Measurements on ZrGeTe (P4/nmm) find a volume of 21.42 Å³/atom (diffraction).
Task: estimate the r2SCAN+rVV10 result for ZrGeTe in P4/nmm.
Answer: volume 22.6 Å³/atom